Crystal & Symmetry & Case & Theory & Remark & Result & lab value \\
\hline
Cs2HI & No. 127 & +1% biaxial strain in (001), no Poisson relaxation & MS2 & - & hole effective mass (harmonic mean over directions) 3.777 m_e; strain energy per atom 0.546 meV atom⁻¹; average in-plane stress (tensile positive) 0.204 GPa & - \\
SrEuHg4Sn4 & P4mm & - & DFT (PBEsol) & - & computed VBM–CBM gap 0.00 eV & - \\
Rb2CsNbO4 & No. 39 & - & DFT-LDA & doubtful: it includes the strain energy of another functional's geometry & energy difference ΔE with respect to the I-42m ordered configuration 17.83 meV atom⁻¹ & - \\
Bi2O2Se & No. 139 & - & HSE06 hybrid DFT & - & effective mass of electrons 0.19 m_e & electron mass 0.37 m_e (along c) \\
BaHfAsPO8 & Cm & +2.4% biaxial strain in the (100) plane, other dimensions held & r2SCAN meta-GGA & doubtful & hole effective mass (harmonic mean over directions) 3.857 m_e & - \\
In3PAsSb & No. 6 & ε_[100] = -3.6%, uniaxial & r2SCAN meta-GGA & - & atomic volume 29.2 Å³/atom & - \\
Fe2PdMn6 & C2/m & on the lattice of Fe2PdNi6 & DFT (PBEsol) & doubtful & average DOS within approximately ±0.2 eV of the Fermi level 1.228 states/eV per atom; spin polarization near the Fermi level 2.20 %; max. atomic spin moment ms 2.090 μ_B & - \\
TiRh4Zn2Ge & I4mm & - & SevenNet-l3i5 (machine-learned potential) & - & aggregate shear-wave velocity VS 1.827 km/s; θD from elastic constants 255.8 K & - \\